At the GGA-PBEsol level, InGaAl4Sb6 [P3m1] shows a formation energy of -0.09 eV/atom.
According to HISS, Ti4Zr [I4/m] has a volume of 18.5 Å³/atom.
According to PBEsol+SOC, LaCePt2In6 [Amm2] has a density of states within about 0.4 eV of the Fermi level of 1.174 states/eV per atom, a largest spin moment on one atom of 0.680 μB and a largest orbital moment on one atom, in size of 0.712 μB.
According to GGA-PBEsol, CdHg2Zn2Se5 [R3m] (+3.6% biaxial strain in the (0001) plane, other dimensions held) has an energy relative to the unstrained cell of 23.64 meV/atom and a mean in-plane stress, positive in tension of 3.745 GPa.
According to DFT-LDA, hexagonal Nb-Mo-Pt compound NbMoPt6 [P-6m2] has a density of states within about 0.4 eV of the Fermi level of 0.682 states/eV per atom.
At the PET-MAD-S 1.6+D3(BJ) (machine-learned potential) level, ZrO2 [C2/m] shows a volume of 14.8 Å³/atom. In the lab, ZrO2 (P21/c) shows a volume of 11.70 Å³/atom (diffraction).
According to PET-OMat-S (machine-learned potential), D019 Fe3Sn [P6_3/mmc] (+0.5% axial strain in the [1-100] direction) has a volume of 13.9 Å³/atom. Experimentally, unstrained Fe3Sn (P63/mmc) has a volume of 13.98 Å³/atom (diffraction).
According to HSE06 hybrid DFT, tetragonal Fe-Ni-Cu compound FeNiCu2 [I-4m2] (remark: without LO-TO splitting) has a highest zone-center phonon of 251 cm-1.
At the SevenNet-l3i5 (machine-learned potential) level, monoclinic lead zinc copper oxide Pb4ZnCuO6 [C2/m] (remark: doubtful: it relaxed to a cell whose proportions differ from the given one's by over 8%) shows a volume of 16.4 Å³/atom.
According to DFT-LDA, hexagonal ordered W0.75Mo0.25Te2 [P-6m2] has a calculated band gap of 0.71 eV.
According to DFT-LDA, orthorhombic Al3 As1 In1 N2 P1 [Pmm2] has a density of states within about 0.4 eV of the Fermi level of 0.141 states/eV per atom.
According to GGA-PBEsol, tetragonal titanium tin sulfide TiSnS4 [I-4] (remark: doubtful) has a mean electronic relative permittivity of 7.308, a mean lattice thermal conductivity at 300 K of 1.030 W/(m K), a lattice thermal conductivity along the c axis at 300 K of 1.431 W/(m K), a mean lattice thermal conductivity at 300 K with a single isotope of each element of 1.033 W/(m K) and a long-wavelength refractive index (mean over directions) of 2.703.
According to PET-OMat-S (machine-learned potential), orthorhombic Al3 Au1 Cu2 Sc2 Zr1 [Amm2] has a shear modulus (Hill average) of 50.10 GPa, a Young's modulus (Hill average) of 129.3 GPa, a Poisson's ratio (Hill average) of 0.291, a longitudinal speed of sound in a polycrystal of 5.242 km/s, a transverse speed of sound in a polycrystal of 2.848 km/s and an elastic Debye temperature of 364.3 K.
According to HSE06 hybrid DFT, hexagonal Ag-Zn compound Ag3Zn [P6_3/mmc] has a density of states within about 0.2 eV of the Fermi level of 0.224 states/eV per atom.
According to MACE-MPA-0+D3(BJ) (machine-learned potential), orthorhombic beryllium mercury oxide BeHg2O3 [Imm2] has a volume of 13.1 Å³/atom.
At the PET-OMAD-S (machine-learned potential) level, rhombohedral ordered Cd0.4Zn0.6S0.4Se0.6 [R3m] (-2% (11-20) biaxial strain) shows a volume of 22.8 Å³/atom.